First-principles data

When neutral antisite Al on the Ga sublattice (AlGa) (site 3 of 4) in Ga2AlN3 (Cm) (24-atom supercell) is calculated with HSE06@PBE, the theoretical widest gap near the Fermi level is 4.100 eV and the theoretical gap between filled and empty levels is 4.100 eV. Experimentally, Ga2AlN3 (alloy, P63mc) has a band gap of 4.09 eV (film, photoluminescence peak).
We ran PW91 on substitutional Si on the Ga site (SiGa) in β-GaSe (sublattice concentration 1/16) (remark: doubtful) and found that its theoretical widest gap near the Fermi level is 0.541 eV. As measured, undoped GaSe (P63/mmc) has a band gap of 2.0 eV.